| crystal | space group | system | functional | volume [Å³/atom] | measured |
|---|---|---|---|---|---|
| AuZn2Al6 | P-62m | - | MACE-MPA-0 (machine-learned potential) | 17 | - |
| Zn₂Be₂Se₃S | Cm, No. 8 | - | r²SCAN | 19 | - |
| TaBa₂O₄ | I4/mmm, No. 139 | at 2 GPa | MACE-MPA-0 (machine-learned potential) | 16 | - |
| NiIr₃Si₂ | P4̄m2, No. 115 | - | PET-OMat-S (machine-learned potential) | 15 | - |
| Heusler AlNi₂Ta | - | - | WC | 13 | - |
| C₃Si₄Ge₇ | R3m, No. 160 | - | r²SCAN | 17 | - |
| LiMgPtBi | F-43m | - | PET-MAD-S 1.6 (machine-learned potential) | 18 | - |
| Al₂Ga₃P₂As₃ | R3m, No. 160 | - | MACE-MPA-0 (machine-learned potential) | 22 | - |
| NaNCO | Cmcm | - | r²SCAN | 14 | - |
| Mg2SnZn2O5 | R3m | - | r²SCAN | 13 | - |
| AlGa₃AsP₃ | Pmm2, No. 25 | - | vdW-DF3-opt2 | 21 | - |
| BeSr₂As₂ | Cmc2₁, No. 36 | - | rMS-RPBEl | 28 | - |
| SnAg₂Sb | R3m, No. 160 | - | PBEsol | 23 | - |
| CaY3Pt4Cd2 | C2 | - | HSE06 | 22 | - |
| Ti₂CaSrO₆ | Pmc2₁, No. 26 | - | r²SCAN+rVV10 | 11 | - |
| Mg2Si | Fm-3m | +2% biaxial strain in the (111) plane | LAK | 22 | unstrained Mg2Si (Fm-3m): volume 21.22 Å³/atom (diffraction) |